Q: What does r2SCAN+rVV10 give for Cu$_{2}$CSe$_{3}$ in C2, #5?
A: The ΔH$_{f}$ is -0.02 eV/atom.

Q: What does HSE06 give for chromium selenide bromide in Pmmn, #59?
A: The theoretical E$_{g}$^dir is 1.07 eV.

Q: What does r2SCAN+rVV10 give for Al3CO2 in P3?
A: The volumetric mass density is 3.34 g cm⁻³, the energy above the convex hull of competing phases is 122 meV atom⁻¹, the atomization energy per atom is 5.94 eV/atom and the density of states at the Fermi level is 0.07 per eV per atom.

Q: What does r2SCAN+U give for copper germanate in P2$_{1}$/c, #14?
A: The net magnetization is 0.00 Bohr magnetons per atom.

Q: What does r2SCAN give for CaZn11 in Pm-3m?
A: The net magnetization is 0.00 Bohr magnetons per atom.

Task: estimate the r2SCAN+rVV10 result for Rh$_{2}$OS$_{2}$ in Pbcn, #60.
Answer: net magnetization 0.00 Bohr magnetons per atom

Q: What does HSE06 give for AlGa$_{6}$As$_{7}$ in R3, #146?
A: The theoretical E$_{g}$^dir is 1.57 eV.

Task: estimate the r2SCAN+U result for InFeZnO$_{4}$ in P2$_{1}$/c, #14.
Answer: ΔH$_{f}$ -1.79 eV/atom

Q: What does r2SCAN give for TaHf$_{2}$C in P2$_{1}$/m, #11?
A: The average volume per atom is 16.7 Å³/atom.

Q: What does r2SCAN give for BaGe2O4 in P3?
A: The average volume per atom is 17.0 Å³/atom.

Q: What does HSE06 give for SnInNaO$_{4}$ in Pmc2$_{1}$, #26?
A: The ΔH$_{f}$ is -1.70 eV/atom.

Q: What does r2SCAN give for gallium suboxide in P4/nmm, #129?
A: The volumetric mass density is 5.20 g cm⁻³, the energy above the convex hull of competing phases is 160 meV atom⁻¹, the atomization energy per atom is 3.86 eV/atom and the density of states at the Fermi level is 0.22 per eV per atom.
When Ga2O (phase not stated) is measured, the density is 4.77 g/cm³.

Task: estimate the r2SCAN result for WC-type vanadium nitride.
Answer: bulk modulus K 358 GPa
Experiment gives VN (Fm-3m) a bulk modulus of 268 GPa (single crystal, film, Voigt-Reuss-Hill average of measured single-crystal elastic constants).

Q: What does r2SCAN give for Ag$_{2}$Pd$_{5}$Hf$_{13}$ in P4/mmm, #123?
A: The theoretical energy gap is 0.00 eV.

Q: What does r2SCAN give for MgCrRu2 in Fm-3m?
A: The shear elastic modulus is 97 GPa and the elastic modulus (E) is 254 GPa.

Q: What does r2SCAN give for ScSi3 in Pmma?
A: The net magnetization is 0.00 Bohr magnetons per atom.